Computed values

Task: estimate the DFT-HSE06 result for elpasolite GaKCs2F6 (+1% [001] uniaxial strain).
Answer: calculated VBM–CBM gap 8.45 eV

Q: What does DFT (LDA) give for Mn2FeGe (space group P4/mmm)?
A: The calculated VBM–CBM gap is 0.00 eV.

Q: What does DFT-r2SCAN give for orthorhombic Ag3PdLa4 (space group Pmm2) (biaxially strained by +1.5% in the (001) plane, cell otherwise fixed)?
A: The calculated VBM–CBM gap is 0.00 eV.

Q: What does revM11 give for paraguanajuatite (Bi2Se3) (+1.5% [1-100] uniaxial strain)?
A: The calculated VBM–CBM gap is 5.32 eV.
In experiments on unstrained Bi2Se3 (tetradymite, R-3m), the band gap is 0.27 eV (298 K).

Task: estimate the r2SCAN0 result for cubic Ga2ZnSe4 (space group Fd-3m) (-3% [110] uniaxial strain).
Answer: calculated VBM–CBM gap 2.11 eV
Experiment gives unstrained Ga2ZnSe4 (phase not stated) a band gap of 2.2 eV (298 K, approximate value).

Q: What does r2SCAN+rVV10 give for trigonal Ti2Se3Te (space group P3m1) (same cell size and shape as Mo2Se3Te)?
A: The calculated VBM–CBM gap is 0.00 eV.

Q: What does DFT (LDA) give for tetragonal Zn2MgO3 (space group I-4m2) (biaxial ε_∥ = -1%, (110) plane)?
A: The calculated VBM–CBM gap is 1.40 eV.
Measurements on Zn2MgO3 (alloy, P63mc) find a band gap of 3.99 eV (film, optical transmission).

Q: What does HSE06+D3(BJ) give for V2Pt3S4Se6 (space group P3m1)?
A: The calculated VBM–CBM gap is 0.00 eV.

Task: estimate the PBE0 result for tetragonal Ga4GeSb2Se (space group I-42m).
Answer: calculated VBM–CBM gap 1.20 eV

Q: What does DFT-HSE06 give for Bi2VAsO8 (space group I-4)?
A: The calculated VBM–CBM gap is 3.63 eV.

Task: estimate the PBEsol+DMFT result for tetragonal MnIr (space group P4/mmm) (biaxially strained by +1.5% in the (001) plane, cell otherwise fixed).
Answer: calculated VBM–CBM gap 0.00 eV

Q: What does DFT-PBEsol give for In3Ga4Sb3As4 (space group R3m) (-3% biaxial strain in the (10-10) plane)?
A: The calculated VBM–CBM gap is 0.00 eV.

Q: What does PBEsol+DMFT give for monoclinic Mn2Mg2S3Se (space group Cm) (+1% [001] uniaxial strain)?
A: The calculated VBM–CBM gap is 2.54 eV.

Task: estimate the DD-RSH-CAM result for monoclinic C4H4N8 (space group P21/c) (under an applied pressure of 0.5 GPa).
Answer: calculated VBM–CBM gap 5.05 eV

Q: What does rSCAN give for CrRh2Sn (space group I4/mmm)?
A: The calculated VBM–CBM gap is 0.00 eV.

Task: estimate the DFT-r2SCAN result for trigonal Ga6NP5 (space group P3m1) (biaxial ε_∥ = -1%, (0001) plane).
Answer: calculated VBM–CBM gap 0.00 eV